First-principles data

DFT (PBEsol) gives SmLa$_2$O$_4$Br [No. 123] a volume of 18.7 Å3/atom.

hybrid DFT (HSE06) predicts that CuSn$_2$ [No. 225] has a volume of 22.4 Å3/atom.

PET-MAD-S 1.6 (machine-learned potential) predicts that Ti6PdSn [Pm-3] has a volume of 16.8 Å3/atom.

PET-OMat-S (machine-learned potential) predicts that La$_2$S$_3$ [No. 167] has a volume of 29.8 Å3/atom. Experiment gives La2S3 (Pnma) a volume of 25.78 Å³/atom (diffraction).

hybrid DFT (HSE06) gives TiVN [No. 156] a volume of 11.0 Å3/atom.

PET-OMAD-S (machine-learned potential) predicts that Ru$_2$IrCuAl$_2$ [No. 22] has a volume of 14.0 Å3/atom.

DFT (LDA) gives Sc3Os3Ge2Si [P-62m] a volume of 15.1 Å3/atom.

mBEEF gives Zr2Si [I4/mcm] a volume of 19.2 Å3/atom. When it is measured, the volume is 19.29 Å³/atom (diffraction).

PET-MAD-S 1.6 (machine-learned potential) gives Cs$_2$AgTaSe$_4$ [No. 70] a volume of 35.8 Å3/atom.

DFT (LDA) gives RbLuS$_2$ [No. 194] a volume of 24.4 Å3/atom. In experiments on RbLuS2 (R-3m), the volume is 26.25 Å³/atom (293 K, diffraction).

DFT (r2SCAN) gives Mg$_3$Er [No. 225] a volume of 24.3 Å3/atom.

DFT (PBEsol) predicts that ε-TiO (+3% biaxial strain in the (0001) plane) has a volume of 10.5 Å3/atom. As measured, unstrained TiO (Fm-3m) has a volume of 9.11 Å³/atom (diffraction).

MACE-MPA-0 (machine-learned potential) predicts that Zr$_2$VFe$_3$ [No. 166] (at 12 GPa) has a volume of 14.1 Å3/atom.

DFT (r2SCAN) predicts that CsZnSb [No. 194] has a volume of 36.6 Å3/atom.

DFT (r2SCAN) gives Ti$_2$Mo$_2$Rh [No. 139] a volume of 15.3 Å3/atom.

DFT (r2SCAN) gives B$_6$N$_5$As [No. 25] a volume of 7.0 Å3/atom.